First-principles data

Task: estimate the PBE result for indium orthotantalate (P-4m2) (remark: without LO-TO splitting).
Answer: ω<sub>max</sub>(Γ) 658 cm^-1
In the lab, InTaO4 (P2/c) shows a highest zone-centre phonon of 829 cm⁻¹ (powder, Raman scattering).

Task: estimate the r2SCAN result for an isolated sheet of B<sub>2</sub>PN (remark: without LO-TO splitting).
Answer: ω<sub>max</sub>(Γ) 1254 cm^-1

Q: What does PBE give for ScSbO<sub>4</sub> (Cmmm) (under +1.8% shear between [001] and [010]) (remark: without LO-TO splitting)?
A: The ω<sub>max</sub>(Γ) is 731 cm^-1.

Task: estimate the PBEsol result for BiSrSbO<sub>6</sub> (P312) (at a pressure of 10 GPa) (remark: without LO-TO splitting).
Answer: ω<sub>max</sub>(Γ) 676 cm^-1

Task: estimate the PET-OMat-S (machine-learned potential) result for NaAlSi (P4/nmm) (remark: without LO-TO splitting).
Answer: ω<sub>max</sub>(Γ) 374 cm^-1

Task: estimate the rev-vdW-DF2 result for Sc2Ge2O5 (P-3m1) (remark: without LO-TO splitting).
Answer: ω<sub>max</sub>(Γ) 528 cm^-1

Q: What does PBEsol give for PtReSb (F-43m) (cell parameters taken from MnPtSb) (remark: without LO-TO splitting)?
A: The ω<sub>max</sub>(Γ) is 161 cm^-1.

Task: estimate the PET-OMat-S (machine-learned potential) result for MnCr2Co (P3m1) (remark: without LO-TO splitting).
Answer: ω<sub>max</sub>(Γ) 300 cm^-1

Q: What does GFN1-xTB (tight binding) give for InB<sub>3</sub>P<sub>4</sub> (P-43m) (remark: without LO-TO splitting)?
A: The ω<sub>max</sub>(Γ) is 607 cm^-1.

Task: estimate the PET-MAD-S 1.6 (machine-learned potential) result for ScInAg<sub>2</sub>F<sub>6</sub> (Fm-3m) (remark: without LO-TO splitting).
Answer: ω<sub>max</sub>(Γ) 445 cm^-1

Task: estimate the SevenNet-l3i5 (machine-learned potential) result for NiK<sub>2</sub>O<sub>2</sub> (I4/mmm) (under biaxial strain of -3.6% in the (001) plane, other dimensions fixed) (remark: without LO-TO splitting).
Answer: ω<sub>max</sub>(Γ) 843 cm^-1

Q: What does SevenNet-l3i5+D3(BJ) (machine-learned potential) give for an isolated sheet of gallium(II) telluride (remark: without LO-TO splitting)?
A: The ω<sub>max</sub>(Γ) is 258 cm^-1.

Q: What does PBEsol give for AlGaN<sub>2</sub> (P3m1) (remark: without LO-TO splitting)?
A: The ω<sub>max</sub>(Γ) is 700 cm^-1.

Q: What does PBEsol give for Sn<sub>5</sub>Si<sub>3</sub> (P-43m) (remark: doubtful; without LO-TO splitting)?
A: The ω<sub>max</sub>(Γ) is 329 cm^-1.

Task: estimate the PET-OMat-S+D3(BJ) (machine-learned potential) result for CuPt-ordered GaAlAs2 (R3m) (-1.5% uniaxial strain along [0001]) (remark: without LO-TO splitting).
Answer: ω<sub>max</sub>(Γ) 369 cm^-1

Q: What does r2SCAN give for Sc3NbN4 (Pm-3m) (remark: without LO-TO splitting)?
A: The ω<sub>max</sub>(Γ) is 544 cm^-1.

Q: What does PBE give for Ga2AlAs2Sb (I-4m2) (remark: without LO-TO splitting)?
A: The ω<sub>max</sub>(Γ) is 345 cm^-1.

Task: estimate the PBEsol result for alpha-BiLi (uniaxial [100] strain of +2.4%, laterally clamped) (remark: without LO-TO splitting).
Answer: ω<sub>max</sub>(Γ) 259 cm^-1

Q: What does MACE-MPA-0 (machine-learned potential) give for ScTaO4 (P-4m2) (remark: without LO-TO splitting)?
A: The ω<sub>max</sub>(Γ) is 647 cm^-1.

Task: estimate the PBEsol result for CdSn3O4 (Pm-3m) (remark: without LO-TO splitting).
Answer: ω<sub>max</sub>(Γ) 178 cm^-1

Q: What does MACE-MPA-0 (machine-learned potential) give for ScSn2NbO6 (Amm2) (remark: without LO-TO splitting)?
A: The ω<sub>max</sub>(Γ) is 682 cm^-1.

Task: estimate the revPBE result for CsNaF2 (R-3m) (remark: without LO-TO splitting).
Answer: ω<sub>max</sub>(Γ) 253 cm^-1

Task: estimate the PET-OMat-S (machine-learned potential) result for Ga3AlAs4 (I-42m) (+1.5% biaxial strain in the (100) plane) (remark: without LO-TO splitting).
Answer: ω<sub>max</sub>(Γ) 337 cm^-1

Task: estimate the PBEsol result for strontium chromate(VI) (I4<sub>1</sub>/amd) (cell parameters taken from CaCrO<sub>4</sub>) (remark: without LO-TO splitting).
Answer: ω<sub>max</sub>(Γ) 991 cm^-1
Measurements on unstrained SrCrO4 (P21/c) find a highest zone-centre phonon of 970 cm⁻¹ (single crystal, Raman spectroscopy).

Q: What does PBE give for an isolated sheet of tin(II) sulfide (remark: without LO-TO splitting)?
A: The ω<sub>max</sub>(Γ) is 291 cm^-1.

Q: What does MACE-MPA-0 (machine-learned potential) give for SnSi<sub>3</sub>C<sub>2</sub>Ge<sub>2</sub> (P3m1) (remark: without LO-TO splitting)?
A: The ω<sub>max</sub>(Γ) is 737 cm^-1.

Task: estimate the LDA result for Ge<sub>3</sub>Si (C2/m) (+2% [001] uniaxial strain) (remark: without LO-TO splitting).
Answer: ω<sub>max</sub>(Γ) 461 cm^-1

Task: estimate the MACE-MPA-0 (machine-learned potential) result for dimagnesium silicate (P-3m1) (remark: without LO-TO splitting).
Answer: ω<sub>max</sub>(Γ) 916 cm^-1
In the lab, Mg2SiO4 (Fd-3m) shows a highest zone-centre phonon of 834 cm⁻¹ (Raman).

Task: estimate the MACE-MPA-0 (machine-learned potential) result for VZrN<sub>2</sub> (P4/mmm) (remark: without LO-TO splitting).
Answer: ω<sub>max</sub>(Γ) 481 cm^-1

Q: What does GFN1-xTB (tight binding) give for ScIn<sub>5</sub>N<sub>6</sub> (R3) (remark: without LO-TO splitting)?
A: The ω<sub>max</sub>(Γ) is 522 cm^-1.

Q: What does EAM (force field) give for FeCo<sub>3</sub> (Pm-3m) (remark: without LO-TO splitting)?
A: The ω<sub>max</sub>(Γ) is 309 cm^-1.

Q: What does MACE-MPA-0 (machine-learned potential) give for ZrHfMg<sub>2</sub>O<sub>6</sub> (P4/mmm) (remark: without LO-TO splitting)?
A: The ω<sub>max</sub>(Γ) is 838 cm^-1.